According to MACE-MPA-0+D3(BJ) (machine-learned potential), a sheet of PbGeAs2 (Cm) (1 layer) has a cleavage energy of 0.65 J/m².

According to DFT (PBE), RuFe2Ni (P4/mmm) has a lattice constant a of 2.977 Å, a lattice constant c of 5.564 Å, a density of 9.141 g/cm³, a mean distance to the nearest neighbour of 2.506 Å and a shortest distance between two atoms of 2.488 Å.

According to PBE+D3(BJ), a two-dimensional (2D) nanosheet of hexagonal GaTe (P6_3/mmc) (2-layer stack) has a cleavage energy of 0.32 J/m².

At the DFT (PBE) level, the (0 1 0) surface plane of PtPdSe2S2 (P2_1/c) (11.1-Å-thick slab) (remark: doubtful) shows a work function of 5.10 eV.

At the DFT (PBEsol) level, the (001) surface of FeB (Pnma) (5.9 Å film) shows a mean distance to the nearest neighbour of 1.889 Å, a distance between the film's outermost nuclei of 4.884 Å and a shortest distance between two atoms of 1.678 Å.

At the DFT (PBE) level, a neutral missing As atom in ordered ZnSi0.5Ge0.5As2 (I-4) (40-atom cell, μi = μi(pure element)) (remark: doubtful) shows a formation energy of 2.12 eV.

At the DFT (PBE) level, the (1 0 0) surface plane of MgNiF4 (Cmmm) (9.9-Å-thick slab) shows an ionization potential of 6.85 eV.

At the PBE+rVV10L level, the (10-10) surface plane of 2H-SiC (d_slab = 10.7 Å, hydrogen termination) shows an ionization potential of 4.97 eV.

According to DFT (r2SCAN), LaY2ScO6 (R3) (remark: doubtful: it includes the strain energy of another functional's geometry) has a formation energy of -3.83 eV per atom.

According to PBE+D3(BJ), HfSnS2Se2 (Pm) has a lattice constant a of 5.985 Å, a lattice constant b of 3.678 Å, a lattice constant c of 6.526 Å, a density of 6.003 g/cm³, a mean distance to the nearest neighbour of 2.580 Å and a β of the conventional cell of 91.08 °.

At the PET-MAD-S 1.6 (machine-learned potential) level, SnAu2Ag4In5 (Cm) (remark: doubtful: it relaxed to a cell whose proportions differ from the given one's by over 8%) shows a highest zone-centre vibration of the computed cell of 167.8 cm⁻¹.

According to DFT (PBE), a (001)-oriented slab of GeO2 (around 7 angstroms thick, outermost germanium swapped out for hafnium) has a computed smallest direct gap of 1.408 eV.

At the DFT (PBE) level, the (0001) surface plane of Lu (P6_3/mmc) (8.2-Å-thick slab) shows a surface energy of 1.13 J/m².

At the rVV10 level, a two-dimensional (2D) nanosheet of AuHO2 (Pmn2_1) (2-layer stack) shows an electron affinity of 5.35 eV.

At the DFT (PBEsol) level, CrB-type SrSi (Cmcm) shows a density of states within about 0.2 eV of the Fermi level of 0.394 states/eV per atom and a mean Fermi velocity of 3.834 10⁵ m/s.

At the BLYP level, the (0 1 0) surface plane of SnSi3CGe3 (Cm) (3.8-Å-thick slab) (remark: doubtful: it includes the strain energy of another functional's geometry) shows a surface energy of 0.54 J/m².

According to PBE+D3(BJ), the (10-10) surface of Ga3AlIn2N6 (P31m) (14.8 Å film) (remark: doubtful: it includes the strain energy of another functional's geometry) has a surface energy of 1.78 J/m².

At the LAK level, a neutral missing Si atom (site 4 of 5) in Si5C (P-6m2) (Si-rich environment, 36 atoms per supercell) (remark: doubtful: it includes the strain energy of another functional's geometry) shows a formation energy of 2.61 eV.

At the DFT (PBE) level, the (0 1 0) surface plane of In4Sn (C2/m) (5.3-Å-thick slab) shows a surface energy of 0.37 J/m².

According to MACE-MPA-0 (machine-learned potential), neutral Sb on the S site in NiSbS (P2_13) (24-atom cell, μi = μi(pure element)) has a formation energy of 1.01 eV.

Experiment gives Ag (Fm-3m) a volume of 16.87 Å³/atom (diffraction). At the DFT (PBEsol) level, Ag (Fm-3m) shows a volume of 16.6 Å³ per atom.

According to DFT (PBE), neutral Si on the Ge site (next to 1 Ge and 3 Si) in ordered Si0.5Ge0.5 (P2_1/m) (biaxially strained by +2% in the (001) plane ({110} in cubic notation), cell of 64 atoms, germanium-rich conditions) (remark: doubtful: it includes the strain energy of another functional's geometry) has a formation energy of -0.06 eV.

At the HSE06@PBE level, a two-dimensional (2D) nanosheet of BiSb3Te6 shows a computed widest gap near the Fermi level of 1.103 eV and a computed gap between filled and empty levels of 1.103 eV.

In experiments on TaN (phase not stated), the work function is 4.3 eV (film, approximate, gate metal). According to AM05, the (11-20) surface plane of θ-TaN (8.9-Å-thick slab) has a work function of 4.39 eV.

According to DFT-LDA, a Zn dopant on a Ga site in ordered In0.75Ga0.25Se0.75S0.25 (P3m1) (substitution level 1/4) (remark: doubtful: it includes the strain energy of another functional's geometry) has a substitution energy of 0.42 eV.

At the DFT (PBEsol) level, Be6TeS5 (Cm) shows a mean distance from S to its 4 nearest neighbours of 2.118 Å and a mean distance from Te to its 4 nearest neighbours of 2.353 Å.

According to SevenNet-l3i5 (machine-learned potential), neutral Li at an interstitial site in AlGaMgO4 (R3m) (28-atom cell, μi = μi(pure element)) has a formation energy of 1.09 eV.

According to r2SCAN+rVV10, the (0 1 0) surface plane of Na2CoGaO4 (C2/m) (7.3-Å-thick slab) has an electron affinity of 3.19 eV.

According to DFT (PBEsol), an As dopant on a Si site (next to 1 Nb, 5 Pt and 2 Si) in NbPt2Si3 (Pmc2_1) (substitution level 1/12) has a density of states within about 0.4 eV of the Fermi level of 0.286 states/eV per atom.

As measured, GeTe (Fm-3m) has a = 5.986 Å (diffraction) and a density of 6.16 g/cm³ (cubic, 298 K). At the DFT (PBEsol) level, β-GeTe shows a lattice constant a of 5.902 Å, a density of 6.471 g/cm³, a mean distance to the nearest neighbour of 2.951 Å and a shortest distance between two atoms of 2.951 Å.

According to DFT-LDA, an Al dopant on a Zn site in cubic ZnSe (substitution level 1/16) (remark: doubtful: it includes the strain energy of another functional's geometry) has a substitution energy of 0.66 eV.

At the DFT-LDA level, CdNi2Br6 (C2/m) (remark: doubtful: it includes the strain energy of another functional's geometry) shows a formation energy of -0.78 eV per atom.